{"compound": "Ta2Te3", "space_group": "C2/m", "method": "r2SCAN+rVV10", "volume per atom [A^3/atom]": 26.5, "measured": "volume = 25.83 Å³/atom (diffraction)"}
{"compound": "K2S", "space_group": "P63/mmc", "method": "HSE06 hybrid DFT", "calculated minimum direct band gap [eV]": 3.24}